DFT results

[DFT-LDA] VPt2S6 (C2/m, no. 12) (remark: doubtful: it includes the strain energy of another functional's geometry): enthalpy of formation = -0.62 eV atom⁻¹
[GGA-PBE] Sr2SnTiO6 (Fm-3m, no. 225), at 5 GPa: cell volume per atom = 12.6 Å3/atom
[GGA-PBEsol] MgAu4Sn (F-43m, no. 216): electronic density of states near the Fermi level (within about 0.2 eV) = 0.362 states/eV per atom
[GW (G₀W₀@PBE)] ordered Mg0.5Zn0.5O (R3m, no. 160), at 12 GPa: calculated smallest direct gap = 3.634 eV; vs measured: Mg0.5Zn0.5O (alloy, P63mc): band gap = 4.5 eV (film)
[r2SCAN+rVV10] SnPd4Te5Se5 (P3m1): unit-cell parameter a = 3.945 angstrom, cell parameter along the c axis = 25.86 angstrom, D_calc = 7.514 g/cm^3, average nearest-neighbor distance = 2.675 angstrom, minimum first-shell distance around Se = 2.570 angstrom, maximum distance from Se to its first-shell neighbors = 2.590 angstrom
[GGA-PBEsol] Sr2ZrTiO6 (Fm-3m, no. 225) (remark: without LO-TO splitting): top zone-centre optical mode = 844 1/cm
[GGA-PBEsol] Rb2S3 (Cmc21): CBM effective mass = 0.60 m₀
[PET-MAD-S 1.6 (machine-learned potential)] NbAl2 (P6/mmm): K_0 = 143 GPa
[SevenNet-l3i5 (machine-learned potential)] RuCo2Si6 (P-3m1, no. 164), at 5 GPa: cell volume per atom = 13.1 Å3/atom
[GGA-PBEsol] InAl2As2Bi (P3m1, no. 156), on the lattice of InAl2As2Sb: K_0 = 57 GPa
[HSE06@PBE] MoSTe (R3m, no. 160): calculated smallest direct gap = 1.922 eV
[r2SCAN+rVV10] AuCu3O8 (Amm2, no. 38), at 8 GPa: calculated band gap E_g = 0.00 eV
[GFN1-xTB (tight binding)] wurtzite Si0.5Ge0.5 (P63mc, no. 186), +3% biaxial strain in the (0001) plane: lowest q = 0 optical phonon frequency ν_opt (minus sign if imaginary) = 64.15 1/cm
[GGA-PBEsol] zirconium nickel tin (P-62m, no. 189): electronic density of states near the Fermi level (within about 0.2 eV) = 0.569 states/eV per atom
[PET-OMAD-S (machine-learned potential)] Hg2MgS2Se (I-4m2, no. 119): elastic tensor component C44 = 23.40 GPa, Voigt-Reuss-Hill Poisson ratio ν_VRH = 0.372, longitudinal wave velocity of the polycrystalline aggregate = 3.474 km/s, transverse wave speed c_T in a polycrystalline solid = 1.569 km/s, θ_D from elastic constants = 179.2 K
[GGA-PBEsol] SrAg2Sn2 (I4/mmm, no. 139): electronic density of states near the Fermi level (within about 0.2 eV) = 0.326 states/eV per atom